cubic RbCdF3 (#221) was studied in PBE+SOC (remark: doubtful), where its direction-averaged hole mass mh (harmonic mean) equals 1.041 m0.

HfZr3C2Ge2 (#35) was studied in TPSS, where its DOS within ~0.2 eV of EF equals 0.781 states/eV per atom.

ordered Ta0.5Nb0.5C (#166) (-1.5% (0001) biaxial strain) was studied in LDA (remark: doubtful), where its E_strain equals 10.07 meV per atom.

Within GGA-PBE, trigonal Cs3Sb2Cl9 (#150) (-1.5% (11-20) biaxial strain) is found to have a calculated minimum direct band gap of 2.441 eV. Experiment gives unstrained Cs3Sb2Cl9 (orthorhombic beta phase, Pnma) an optical gap of 2.98 eV (UV-vis diffuse reflectance).

BaSrZr2O6 (#25) was studied in rigid-ion Morse (force field) (remark: doubtful; without LO-TO splitting), where its top zone-centre optical mode equals 871 cm-1.

Co3Al (#187) was studied in EAM (force field), where its average volume per atom equals 10.9 Å3/atom.

Within LDA, Cs2GeBrI5 (#107) is found to have an average volume per atom of 36.7 Å3/atom.

Within GGA-PBE, Cd3S2Te (#156) ((0001) biaxial strain, ε∥ = -3%, ε⊥ = 0) (remark: without LO-TO splitting) is found to have a top zone-centre optical mode of 293 cm-1.